compound	symmetry	case	observed	theory	remark	result
hexagonal CaCo₃B₂	P6/mmm, no. 191	-	-	HSE	doubtful: it includes the strain energy of another functional's geometry	enthalpy of formation -0.08 eV/atom
TaNi2Cu	I4/mmm	-	-	LAK	-	mean atomic volume 13.0 Å³/atom
orthorhombic ordered Ta₀.₄Nb₀.₆	Fmmm, no. 69	-	-	r2SCAN+SOC	-	enthalpy of formation 0.00 eV/atom
orthorhombic KSrI₃	Cmcm, no. 63	pressurized to 2 GPa	-	PET-MAD-S 1.6 (machine-learned potential)	-	mean atomic volume 39.5 Å³/atom
orthorhombic Ag₃Bi	Pmmn, no. 59	-	-	MACE-MPA-0 (machine-learned potential)	-	min. optical phonon freq. at Γ (imag. as negative) 34.46 cm⁻¹
Co2AlSi2	P-3m1	+1.5% biaxial strain in the (10-10) plane	-	r²SCAN	-	computed band gap 0.00 eV
orthorhombic Ca₃SiO	Imma, no. 74	(001)-plane biaxial strain: -2%	unstrained Ca3SiO (Imma): band gap = 0.87 eV (powder, diffuse reflectance)	SCAN0	-	computed minimum vertical band gap 1.185 eV
orthorhombic ordered Ge₀.₂₅Sn₀.₆₂₅Si₀.₁₂₅	Cmm2, no. 35	-	-	SevenNet-0 (machine-learned potential)	without LO-TO splitting	top zone-centre optical mode 330 cm⁻¹
orthorhombic ordered In₀.₈Ga₀.₂Sb	Imm2, no. 44	(001)-plane biaxial strain: +2.4%	-	PET-OMAD-S (machine-learned potential)	-	min. optical phonon freq. at Γ (imag. as negative) 34.11 cm⁻¹
hexagonal TiBiS₂	P6̄m2, no. 187	-	-	GGA-PBEsol	-	mean atomic volume 21.0 Å³/atom
trigonal ordered Sn₀.₂₅Ge₀.₇₅Se	P3m1, no. 156	-	-	rVV10	-	min. optical phonon freq. at Γ (imag. as negative) 49.01 cm⁻¹
tetragonal ordered GaP₀.₈As₀.₂	I4̄m2, no. 119	-	-	r2SCAN+SOC	doubtful	electron effective mass 0.32 m₀